Computed values

We ran hybrid DFT (HSE06) on H3AsO3 [R3] and found that its calculated smallest direct gap is 6.47 eV.
We ran hybrid DFT (HSE06) on ZnCl2 [Pna21] and found that its calculated smallest direct gap is 5.59 eV.
When NbSeS2 [No. 2] is calculated with hybrid DFT (HSE06), the calculated smallest direct gap is 0.85 eV.
When CaPb2Br6 [P-62m] is calculated with hybrid DFT (HSE06), the calculated smallest direct gap is 3.41 eV.
When GeNb2Te4 [No. 14] is calculated with hybrid DFT (HSE06), the calculated smallest direct gap is 0.51 eV and the calculated band gap including spin-orbit coupling is 0.18 eV.
When Ba4SbAsO [I4mm] is calculated with hybrid DFT (HSE06), the calculated smallest direct gap is 1.20 eV.
We ran hybrid DFT (HSE06) on CuAu-ordered CuGaS2 [P-4m2] (no spin) and found that its calculated smallest direct gap is 1.74 eV and its mass density is 4.33 g/cc. In the lab, CuGaS2 (chalcopyrite, I-42d) shows a band gap of 2.5 eV. In the lab, CuGaS2 (gallite, I-42d) shows a density of 4.4 g/cm³ (calculated from crystal cell).
We ran hybrid DFT (HSE06) on BaCu2GeS4 [No. 121] and found that its calculated smallest direct gap is 1.95 eV. Experimentally, BaCu2GeS4 (P3121) has a band gap of 2.47 eV (powder).
When cadmium metagermanate ilmenite is calculated with hybrid DFT (HSE06), the calculated smallest direct gap is 3.34 eV.
We ran hybrid DFT (HSE06) on CaPbSb2I4 [No. 156] and found that its calculated smallest direct gap is 0.99 eV.
When CsBrF [No. 123] is calculated with DFT (r2SCAN), the calculated smallest direct gap is 2.72 eV.
When Bi2CdS4 [No. 12] is calculated with hybrid DFT (HSE06), the calculated smallest direct gap is 2.18 eV.
We ran hybrid DFT (HSE06) on TlSbO3 [No. 163] and found that its calculated smallest direct gap is 3.27 eV.
When Cs2AgScCl6 [No. 225] is calculated with hybrid DFT (HSE06), the calculated smallest direct gap is 4.92 eV.
We ran HSE06+D3 on YCl3 [P63/mmc] and found that its calculated smallest direct gap is 4.55 eV, its mass density is 2.63 g/cc and its energy relative to competing phases is 111 meV per atom. Measurements on YCl3 (C2/m) find a density of 2.67 g/cm³.
When ordered BaHf0.5Ti0.5O3 [No. 225] is calculated with hybrid DFT (HSE06), the calculated smallest direct gap is 3.99 eV.
We ran hybrid DFT (HSE06) on Mg2Al2Se4S [P-3m1] and found that its calculated smallest direct gap is 2.32 eV.
We ran hybrid DFT (HSE06) on lithium digermanate (Li2Ge2O5) [No. 37] and found that its calculated smallest direct gap is 5.48 eV.
We ran r2SCAN+D4 on N4O9 [No. 38] and found that its calculated smallest direct gap is 1.02 eV.
We ran hybrid DFT (HSE06) on indium antimonate (InSbO4) [No. 65] and found that its calculated smallest direct gap is 2.60 eV, its mass density is 6.79 g/cc and its energy relative to competing phases is 22 meV per atom. Experimentally, InSbO4 (tetragonal, P42/mnm) has a density of 6.89 g/cm³ (calculated from lattice parameters).
When K2Be3SiAs4 [No. 21] is calculated with hybrid DFT (HSE06), the calculated smallest direct gap is 1.52 eV.
We ran hybrid DFT (HSE06) on LiCuS [No. 166] and found that its calculated smallest direct gap is 1.13 eV and its mass density is 3.88 g/cc.
When GaS [C2/m] is calculated with hybrid DFT (HSE06), the calculated smallest direct gap is 3.00 eV. In experiments on GaS (hexagonal layered, P63/mmc), the smallest direct gap is 3.1 eV.
When potassium tribromide (KBr3) [No. 166] is calculated with HSE06+D3, the calculated smallest direct gap is 3.41 eV, the mass density is 3.70 g/cc and the energy relative to competing phases is 53 meV per atom.